Simulation summary

1. BaCoO3 (C2/c): r2SCAN+U volume per atom 13.3 Å3/atom; vs observed: BaCoO3 (P-6m2): volume = 13.11 Å³/atom (diffraction)
2. half-Heusler TbNiSb: r²SCAN formation energy -1.01 eV atom⁻¹
3. NaLa₂FeO₆ (P2₁/c): PBE ρ_calc 5.84 g/cc, ΔE vs. competing phases -27 meV/atom, atomisation energy per atom 5.74 eV atom⁻¹
4. LaRhSb (Pnma): r²SCAN formation energy -1.10 eV atom⁻¹
5. Sc₃GaN (Pm3̄m): PBE formation energy -1.16 eV atom⁻¹
6. CaPb₆Ti₇O₂₁ (P4mm): r2SCAN+rVV10 rigidity modulus 55 GPa, tensile modulus 140 GPa
7. Li₆VCl₈ Suzuki phase: r2SCAN+U largest atom-resolved magnetic moment 2.49 Bohr magnetons, J_s 0.00 T, E(lowest non-FM order) − E(FM) -1 meV per magnetic atom
8. Hg3ScBr6 (C2/m): r2SCAN+rVV10 computed direct gap E_g^dir 2.19 eV
9. MnPdGa (P63/mmc): PBE ρ_calc 8.63 g/cc, ΔE vs. competing phases 110 meV/atom, atomisation energy per atom 3.74 eV atom⁻¹, density of states at the Fermi energy 0.67 per eV per atom
10. K₂LiScF₆ (Fm3̄m): PBE ρ_calc 2.86 g/cc, ΔE vs. competing phases -1 meV/atom, atomisation energy per atom 4.78 eV atom⁻¹
11. CsBeSbSe3 (Cmc21): r2SCAN+rVV10 ρ_calc 4.84 g/cc, ΔE vs. competing phases 54 meV/atom, atomisation energy per atom 3.42 eV atom⁻¹
12. Mg₉S₈F₂ (R3̄m): PBE ρ_calc 2.68 g/cc, ΔE vs. competing phases 37 meV/atom, atomisation energy per atom 3.85 eV atom⁻¹
13. Cs₂Fe₃As₄ (Ibam): r²SCAN net magnetization 0.00 μ_B/atom
14. YTh₃As₄ (Pm3̄m): r²SCAN formation energy -1.65 eV atom⁻¹
15. AgNS₂O₄F₂ (C2): r²SCAN computed E_gap 3.93 eV
16. TiMoB8 (Pmmm): r²SCAN rigidity modulus 223 GPa, tensile modulus 519 GPa
17. RbPdCrF₆ (Pmmm): r2SCAN+U ρ_calc 4.29 g/cc
18. Ta₂BSe₂ (P6₃/mmc): r2SCAN+rVV10 computed E_gap 0.00 eV
19. LaIr₃PtBe₄ (Imm2), ISPIN = 1: r²SCAN volume per atom 14.0 Å3/atom
20. K₄CuO₄ (I4/m): r²SCAN largest atom-resolved magnetic moment 0.23 Bohr magnetons, J_s 0.07 T, E(lowest non-FM order) − E(FM) -0.1 meV per magnetic atom
21. K3La3Te2S4 (R-3m): r2SCAN+rVV10 ρ_calc 4.01 g/cc, ΔE vs. competing phases 34 meV/atom, atomisation energy per atom 4.75 eV atom⁻¹
22. UBN (Cmcm): PBEsol, harmonic PBEsol frequency of the lowest zone-center optical mode (imaginary given as negative) 128 1/cm, ω_max(Γ) (PBEsol, no NAC) 983 1/cm, lowest phonon frequency at cell-doubling q-points (PBEsol, negative if imaginary) 76 1/cm, PBEsol frequency of the most unstable phonon mode (negative, or 0 if no mode is unstable) 0 1/cm, highest phonon frequency calculated with PBEsol 983 1/cm, PBEsol mean phonon frequency ⟨ω⟩ 433 1/cm
23. mercuric sulfate (HgSO₄) (I4₁/amd): r2SCANh net magnetization 0.00 μ_B/atom
24. RbSbF6 (I41): PBE net magnetization 0.00 μ_B/atom